Calculated properties

1. PbSi2Ge3 (space group P1): revTPSS electronic DOS in a window of about ±0.4 eV centered on the Fermi energy 0.092 states/eV per atom
2. NbNO(110) slab (space group I4_1md), 7.0 Å film: LDA EA 4.86 eV
3. Mg5Pb(10-10) slab (space group P-62m), 4.8 Å film: PBEsol (remark: doubtful) electronic DOS in a window of about ±0.2 eV centered on the Fermi energy 0.452 states/eV per atom
4. TiSnS3Se (space group P3m1), neutral S_i center, 24-atom cell, from the pure elements: PBE+D3(BJ) formation energy 1.44 eV
5. diamond cubic Si (space group Fd-3m), (001) surface, 9.5 Å film, hydrogen-capped: PBEsol EA 3.87 eV
6. tetragonal TlInSe2 (space group I4/mcm): r²SCAN CBM effective mass 0.43 m0
7. TiNbSi4 (space group F222), neutral Si_Nb center, 36-atom cell: PBE mean radial shift ⟨Δr⟩ of the defect's first neighbours (negative if inward) 0.018 angstrom, largest displacement of a host atom 0.080 angstrom
8. Cu3Au-type Au3Li: PBE (remark: doubtful) electronic DOS in a window of about ±0.2 eV centered on the Fermi energy 0.257 states/eV per atom
9. In5N4As(100) slab (space group Imm2), 3.7 Å film: PBE calculated Eg^dir 1.463 eV
10. BaPd2PAs (space group P4/mmm), neutral P vacancy, 30-atom cell, from the pure elements: PBE (remark: doubtful: it includes the strain energy of another functional's geometry) formation energy 1.12 eV
11. SiO2, (0001) surface slab, about 7 Å thick, with Se for the outermost O: HSE06@PBE ionization potential 7.14 eV
12. anti-CdCl2-type Cs2O (space group R-3m), (11-20) surface, 6.2 Å film: TPSS calculated Eg^dir 1.012 eV; vs lab value: bulk Cs2O (R-3m): smallest direct gap = 2.2 eV (powder, 4.2 K, optical absorption)
13. orthorhombic AgF2, isolated sheet, 1 layer: PBE+rVV10L vacuum work function 7.19 eV
14. Rb2N2O3S3 (space group Pm): HSE06@PBE calculated band gap 2.26 eV
15. ordered InAs0.5P0.5 (space group P-4m2), neutral V_In center, 32-atom cell, from the pure elements: PBEsol formation energy 3.76 eV
16. In3Ga2P2As3 (space group R3m): PBEsol arithmetic mean of the Voigt and Reuss shear moduli 28.59 GPa, Young's modulus (Voigt–Reuss–Hill average) 74.37 GPa, second-order elastic constant C11 107.3 GPa, second-order elastic constant C12 40.71 GPa, second-order elastic constant C13 34.55 GPa
17. Ga2AlAs3(11-20) slab (space group P3m1), 10.1 Å film: PET-OMat-S (machine-learned potential) surface energy σ 0.61 J/m^2
18. Na2FeZnAs2 (space group P-4m2): PBE (remark: not the ground state) electronic DOS in a window of about ±0.4 eV centered on the Fermi energy 0.607 states/eV per atom, electron spin polarization in an energy window around EF -62.36 %, maximum atom-resolved spin moment 2.568 μB
19. Ga2AsBi (space group P3m1): PBE bulk modulus B 45 GPa
20. alpha-LiGaO2: LDA calculated band gap 3.98 eV; vs lab value: LiGaO2 (Pna21): band gap = 5.6 eV (powder, optical band gap)
21. L21 Ni2MgSn: PBEsol average volume per atom 14.1 Å^3/atom; vs lab value: volume = 14.17 Å³/atom (diffraction)
22. MoSeS (space group P-3m1), Sb_S center (site 2 of 2), 1 in 12: r2SCAN+D3(BJ) (remark: doubtful: two programs disagree under rev-vdW-DF2) unit cell dimension c 25.43 angstrom
23. Ru3Ga(100) slab (space group I4/mmm), 3.7 Å film: LDA (remark: doubtful: it includes the strain energy of another functional's geometry) surface energy σ 2.51 J/m^2
24. Na3LiC2O6 (space group Cm): r²SCAN (remark: doubtful: the cell isn't fully relaxed) average volume per atom 11.1 Å^3/atom